According to r²SCAN, triclinic Tl3Ge2F11 (#2) has a formation energy of -2.46 eV/atom. According to PBEsol, NaLaO2 (I41/amd) has a formation energy of -2.70 eV/atom. According to r²SCAN, tetragonal La2Cr2As2O3 (#139) has a formation energy of -2.27 eV/atom. At the r²SCAN level, BaRh4O8 (C2/m) shows a formation energy of -1.33 eV/atom. At the PBE level, NiIrB (Fdd2) shows a formation energy of -0.22 eV/atom. At the r²SCAN level, Li2MnFe2O5 (P1) shows a formation energy of -1.91 eV/atom. According to r²SCAN, tetragonal Cs4CuO4 (#137) has a formation energy of -1.07 eV/atom. According to r²SCANh, monoclinic Sr4Lu6O13 (#12) has a formation energy of -3.54 eV/atom. At the r²SCAN level, orthorhombic W4Fe3Co2Si3 (#38) shows a formation energy of -0.21 eV/atom. At the r²SCAN level, SrLaTiO4 (C2/m) shows a formation energy of -3.38 eV/atom. According to r²SCAN, trigonal LaNiAsO6 (#149) has a formation energy of -1.99 eV/atom. According to r²SCAN+U, rhombohedral CoSnO3 (#161) has a formation energy of -1.66 eV/atom. According to r²SCAN, spinel CdAl2O4 (#227) has a formation energy of -2.69 eV/atom. Experiment gives CdAl2O4 (Fd-3m) a formation enthalpy of -1917 kJ/mol, or -2.838 eV/atom (298 K, Kubaschewski's thermochemical tables). According to HSE06, rhombohedral AgLuTe2 (#160) has a formation energy of -1.05 eV/atom. According to r²SCAN, hexagonal OsBe2 (#189) has a formation energy of 0.10 eV/atom. According to r²SCAN, cubic Rh5Pd3P4 (#215) has a formation energy of -0.70 eV/atom. According to PBE, KAlS2 (I-42d) has a formation energy of -1.28 eV/atom. According to r²SCAN, monoclinic HBO2 (#9) has a formation energy of -1.95 eV/atom. As measured, HBO2 (phase not stated) has a formation enthalpy of -794.25 kJ/mol (298.15 K). At the r²SCAN level, hexagonal YMnBe (#194) shows a formation energy of 0.04 eV/atom. At the r²SCAN level, magnetite (Fe3O4) (Fd-3m) shows a formation energy of -1.64 eV/atom. In the lab, Fe3O4 (Fd-3m) shows a formation enthalpy of -1.6559 eV/atom (magnetite, 298.15 K). According to r²SCAN+rVV10, cubic NiSb2 (#205) has a formation energy of -0.17 eV/atom. Experiment gives NiSb2 (ε, Pnnm) a formation enthalpy of -74.1 kJ/mol. At the HSE06 level, triclinic Be3H4ClF (#1) shows a formation energy of -0.85 eV/atom. At the PBE level, MnPd2N (I4/mmm) shows a formation energy of -0.08 eV/atom. At the r²SCAN+U level, monoclinic SrMnO4 (#14) shows a formation energy of -2.02 eV/atom. At the r²SCAN level, trigonal Mn3Ta6O11 (#164) shows a formation energy of -2.37 eV/atom. At the r²SCAN level, Cs5MnO4 (P-1) shows a formation energy of -1.47 eV/atom. At the r²SCAN+U level, CoSi2O5 (Cccm) shows a formation energy of -2.63 eV/atom. According to r²SCAN, Cs2CoCrS4 (C2) has a formation energy of -1.07 eV/atom. According to PBE, Sn3(PO4)F3 (R3) has a formation energy of -2.03 eV/atom. According to PBE, SrNb2O4 (Pmc21) has a formation energy of -2.62 eV/atom. According to r²SCAN, SrCaAl4 (F-43m) has a formation energy of -0.31 eV/atom. At the r²SCAN level, trigonal MgGe(BO3)2 (#163) shows a formation energy of -2.46 eV/atom.